Q: What does r²SCAN give for the La-Ir-Au compound La2IrAu (P21/m)?
A: The energy to precipitate solid elemental La is 1.08 eV per La atom.

Task: estimate the r²SCAN result for the V-Co-Ni compound VCoNi5 (Cm) (remark: the magnetic order is undecided).
Answer: net spin moment 0.54 Bohr magnetons per atom

Q: What does r²SCAN+U+rVV10 give for V3O5F (Pm)?
A: The density is 4.59 g/cc and the energy relative to competing phases is -9 meV atom⁻¹.

Measurements on CsPbI3 (Pnma) find a volume of 44.51 Å³/atom (295 K, diffraction).
Task: estimate the GGA-PBE result for black orthorhombic CsPbI3.
Answer: cell volume per atom 48.5 Å^3/atom